MgCrF6 (R-3): theory against experiment

### Lattice constant a
| source | value | notes |
|---|---|---|
| DFT-PBEsol | 5.105 Å | calculated |
| DFT-r2SCAN | 5.022 Å | calculated |
| lab | 5.091 Å | LiSbF6 type |

### Volume
| source | value | notes |
|---|---|---|
| PET-OMat-S (machine-learned potential) | 13.17 Å³/atom | calculated |
| DFT-PBEsol | 12.39 Å³/atom | calculated |
| r2SCANh | 11.98 Å³/atom | calculated |
| r2SCAN+U | 12 Å³/atom | calculated |
| DFT-PBE | 13.33 Å³/atom | calculated |
| DFT-HSE06 | 12.89 Å³/atom | calculated |
| DFT-r2SCAN | 12.02 Å³/atom | calculated |
| r2SCAN+rVV10 | 11.5 Å³/atom | calculated |
| lab | 12.29 Å³/atom | diffraction |

### Lattice constant c
| source | value | notes |
|---|---|---|
| DFT-r2SCAN | 13.2 Å | calculated |
| DFT-PBEsol | 13.17 Å | calculated |
| lab | 13.143 Å | - |